Simulation summary

DFT (PBE) run on SrMnO3 (space group C2221), +3% biaxial strain in the (001) plane (remark: not the ground state) finished: magnetization M = 0.60 μ_B/atom
HSE06+D4 run on α-cristobalite SiO2, external pressure of 3 GPa finished: computed Eg (direct) = 7.677 eV [measured: SiO2 (P42/mnm) at ambient pressure: optical gap 8.75 eV (single crystal, 290 K, optical absorption threshold)]
DFT (PBEsol) run on orthorhombic ZnSiN2 (space group No. 33), external pressure of 5 GPa finished: H − H(R3m) = -313.2 meV atom⁻¹
DFT (PBEsol) run on O6 Si2 Sn1 (space group No. 21) finished: V/N = 16.3 Å^3/atom
r²SCAN+SOC run on Ba2 Hf1 O6 Pb1 (space group No. 123), under uniaxial strain of -2.4% in the [001] direction finished: V/N = 14.9 Å^3/atom
DFT (PBEsol) run on Al1 In3 Sb4 (space group No. 160) finished: mass density = 5.354 g cm⁻³, mean nearest-neighbor separation = 2.762 Å, a-axis length = 4.551 Å, unit-cell edge length c = 44.52 Å, average of the 4 shortest interatomic distances from the Sb site = 2.786 Å
SevenNet-l3i5 (machine-learned potential) run on MoNiSi (space group F-43m) finished: min. optical phonon freq. at Γ (imag. as negative) = 231.9 cm-1
DFT (LDA) run on Ba2 Nb1 O6 Ti1 (space group No. 123), ε_biax = +1% in the (110) plane finished: mean density of states in a window of roughly ±0.2 eV centred on EF = 0.192 states/eV per atom, E_strain = 3.050 meV atom⁻¹, avg. in-plane stress (+ = tension) = 3.666 GPa
HSE06@PBE run on K2ClBr (space group R-3m) finished: computed band-gap energy = 5.71 eV
DFT (PBE) run on Cl3 N3 Pb2 Zr2 (space group No. 25) finished: computed band-gap energy = 0.00 eV
PET-OMAD-S+D3(BJ) (machine-learned potential) run on Al3 As1 P1 Sb1 (space group No. 156) (remark: without LO-TO splitting) finished: top zone-centre optical mode = 431 cm-1
DFT (r2SCAN) run on Nb2 O5 (space group No. 55) finished: V/N = 17.2 Å^3/atom [measured: Nb2 O5 (C2/c): volume 11.91 Å³/atom (diffraction)]
CHGNet 0.3.0 (machine-learned potential) run on Mg1 O2 Zn1 (space group No. 156), ε_biax = +2% in the (0001) plane finished: E_strain = 4.215 meV atom⁻¹, avg. in-plane stress (+ = tension) = 2.431 GPa
PET-OMat-S (machine-learned potential) run on C2 Nb1 Ta1 (space group No. 187) finished: V/N = 13.3 Å^3/atom
HSE06@PBE run on scheelite SrWO4 (space group No. 88), under uniaxial strain of +1.2% in the [001] direction finished: computed band-gap energy = 6.23 eV
DFT (PBEsol) run on Mg4 Se1 Te3 (space group No. 6) finished: V/N = 31.4 Å^3/atom
HSEsol run on O7 Sc1 Si2 Y1 (space group No. 5), (100)-plane biaxial strain: +1.6%, cell clamped out of plane finished: computed Eg (direct) = 6.598 eV
DFT (LDA) run on Al2 Ga1 Mn2 Pb1 (space group No. 99), constrained to the Mn2GaAl2Ge lattice finished: mean density of states in a window of roughly ±0.2 eV centred on EF = 0.350 states/eV per atom, spin polarisation near the Fermi level = -11.28 %, largest local spin magnetic moment μ_spin = 1.869 μ_B
DFT (PBEsol) run on Ba1 S2 (space group No. 15), ε_biax = +1% in the (001) plane finished: largest Ba–ligand distance in the first coordination shell = 3.220 Å, ε⊥ (normal to the (001) plane) = -1.011 %
DFT (PBEsol) run on t-HfO2, +2.4% [001] uniaxial strain, lateral dimensions fixed (remark: doubtful) finished: E_strain = 5.570 meV atom⁻¹
BLYP run on O6 Pb2 Ti1 Zr1 (space group No. 160) finished: total-energy difference E − E_P4/mmm = -39.50 meV atom⁻¹
SevenNet-l3i5 (machine-learned potential) run on Cu1 Ni1 (space group No. 194) finished: ΔHf = 0.02 eV per atom
DFT (PBEsol) run on O6 Pb2 Ru1 Ti1 (space group No. 87) (remark: doubtful: it includes the strain energy of another functional's geometry) finished: ΔHf = -1.73 eV per atom
DFT (PBEsol) run on Ti4CN3 (space group Cmmm) finished: mean density of states in a window of roughly ±0.2 eV centred on EF = 0.357 states/eV per atom